{"compound": "CGeSi₂", "space_group": "P3m1", "system": "uniaxial [11̄00] strain of +1.5%", "method": "DFT (PBEsol)", "average volume per atom [Å^3/atom]": 15.0}
{"compound": "PtSi", "space_group": "Pm-3m", "system": "at 1.5 GPa", "method": "MACE-MPA-0 (machine-learned potential)", "average volume per atom [Å^3/atom]": 14.4, "experiment": "PtSi (Pnma) at ambient pressure: volume = 14.79 Å³/atom (diffraction)"}
{"compound": "ordered Hf₀.₅Zr₀.₅O₂", "space_group": "P4̄m2", "method": "SevenNet-0 (machine-learned potential)", "average volume per atom [Å^3/atom]": 11.5}
{"compound": "InGa2N3", "space_group": "P3m1", "system": "+3% biaxial strain in the (0001) plane", "method": "GFN1-xTB (tight binding)", "average volume per atom [Å^3/atom]": 14.8}
{"compound": "ordered CdSe₀.₃₇₅Te₀.₆₂₅", "space_group": "Pm", "system": "uniaxial [010] strain of -3.6%", "method": "MACE-MPA-0+D3(BJ) (machine-learned potential)", "average volume per atom [Å^3/atom]": 32.3}
{"compound": "Co₃Pd₂", "space_group": "I4/mmm", "system": "ferromagnetic (110) planes stacked antiferromagnetically", "method": "DFT (PBEsol)", "average volume per atom [Å^3/atom]": 12.1}
{"compound": "PbSi₃", "space_group": "P3m1", "method": "PET-MAD-S 1.6 (machine-learned potential)", "average volume per atom [Å^3/atom]": 24.9}
{"compound": "HfSi₄Ti₂W", "space_group": "Pm", "system": "uniaxial [010] strain of +2%", "method": "DFT (PBEsol)", "average volume per atom [Å^3/atom]": 15.0}
{"compound": "CNTaV", "space_group": "Pmm2", "method": "DFT (r2SCAN)", "average volume per atom [Å^3/atom]": 10.0}
{"compound": "ordered W₀.₁₂₅Mo₀.₈₇₅N", "space_group": "Cm", "method": "DFT (PBE)", "average volume per atom [Å^3/atom]": 10.2}
{"compound": "GdCuAl3", "space_group": "I4mm", "method": "DFT (PBEsol)", "average volume per atom [Å^3/atom]": 18.0}
{"compound": "Sn7Si5", "space_group": "P3m1", "method": "SevenNet-l3i5 (machine-learned potential)", "average volume per atom [Å^3/atom]": 28.9}